compound & space group & case & method & remark & cell volume per atom [Å^3/atom] & measured \\
\hline
thortveitite-type indium disilicate & - & -1.2% uniaxial strain along [100] & PBEsol & - & 12.0 & unstrained In2Si2O7 (C2/m): volume 11.89 Å³/atom (300 K, diffraction) \\
Al1 C1 Nb1 Si1 & P-3m1 & - & LDA & - & 13.3 & - \\
Al1 B3 N4 & C2/m & +1% biaxial strain in the (001) plane & r2SCAN+rVV10 & - & 9.1 & - \\
CuInSnO4 & Pmc21 & - & PBE & - & 13.1 & - \\
ordered Al$_{0.25}$Ga$_{0.75}$N & Cm & Cm order with 42% unlike pairs & PBEsol & - & 11.1 & - \\
rock salt chromium nitride & - & - & MACE-MPA-0 (machine-learned potential) & not the ground state & 8.7 & volume 8.92 Å³/atom (diffraction) \\
Cu1 Ga1 Se4 Zn2 & R3m & +2% biaxial strain in the (0001) plane & MACE-MPA-0 (machine-learned potential) & - & 24.3 & - \\
Mo1 O6 Re1 & Pmm2 & -4.5% uniaxial strain along [010] & MACE-MPA-0 (machine-learned potential) & - & 14.1 & - \\
Al4PAs3 & Pmm2 & - & GFN1-xTB (tight binding) & - & 21.5 & - \\
cubic strontium titanate & - & +2.4% uniaxial strain along [111] & SevenNet-l3i5+D3(BJ) (machine-learned potential) & - & 12.2 & unstrained SrTiO3 (Pm-3m): volume 11.85 Å³/atom (diffraction) \\
ordered Ge$_{0.75}$Si$_{0.25}$ & R3m & - & PET-OMat-S (machine-learned potential) & - & 22.9 & - \\
Ga1 O6 Ta1 Ti1 & P4$_2$nm & at 2.5 GPa & PBEsol & - & 10.6 & - \\